DFT results

HfTaC2 (space group P4/mmm), 1 + 1 superlattice by MACE-MPA-0 (machine-learned potential) → atomic volume 11.8 Å³ per atom
beta′-CuZn, -2% isotropic strain within the (111) plane by LDA → DOS within ~0.2 eV of EF 0.237 states/eV per atom, mean Fermi velocity ⟨vF⟩ 13.14 10⁵ m/s
dolomite CaMgC2O6, 4 GPa by GGA-PBEsol → atomic volume 10.2 Å³ per atom [experiment: CaMgC2O6 (R-3) at ambient pressure: volume = 10.65 Å³/atom (diffraction)]
rutile MgF2 by GGA-PBEsol → lattice parameter a 4.626 angstrom, c lattice constant 3.055 angstrom, density 3.165 g/cm^3, average nearest-neighbor distance 1.984 angstrom, mean bond length at the Mg site for 6-fold coordination 1.993 angstrom [experiment: a = 4.62, c = 3.05 Å (rutile), density = 3.15 g/cm³ (sellaite, given as specific gravity)]
Al3 Au2 Ga1 (space group Pn-3m) by PET-OMAD-S (machine-learned potential) → G_Hill 28.67 GPa, Hill-averaged Young's modulus 78.32 GPa, largest normal-mode wavenumber at the simulation cell's Brillouin-zone center 290.1 cm^-1, enthalpy of mixing ΔH_mix from the Fm-3m end members AuGa2 and AuAl2 5.812 meV per atom, VRH Poisson's ratio 0.366, polycrystalline longitudinal sound velocity 4.042 km s⁻¹
P1 Ta1 (space group P-6m2) by GGA-PBE → formation energy from the elements -1.00 eV atom⁻¹
Co2 Rh1 Ta1 (space group P4/mmm) by GGA-PBEsol → θD from elastic constants 485.5 K
Al1 Ga2 P2 Sb1 (space group P3m1) by PET-OMAD-S (machine-learned potential) → B0 68 GPa
Al1 Ge1 La1 (space group I4_1md) by GGA-PBEsol → atomic volume 22.8 Å³ per atom [experiment: volume = 23.23 Å³/atom (diffraction)]
CuAu-ordered InGaP2 (space group P-4m2), -1% isotropic strain within the (001) plane by rSCAN → me* 0.11 m_e [experiment: InGaP2 (alloy, F-43m): electron mass = 0.092 m_e (film, optically detected cyclotron resonance)]
Ag1 Ga1 Pt1 Ru1 (space group F-43m) by r²SCAN → θD from elastic constants 259.6 K
Ag3 Ga1 (space group P-3m1) by LDA → atomic volume 16.2 Å³ per atom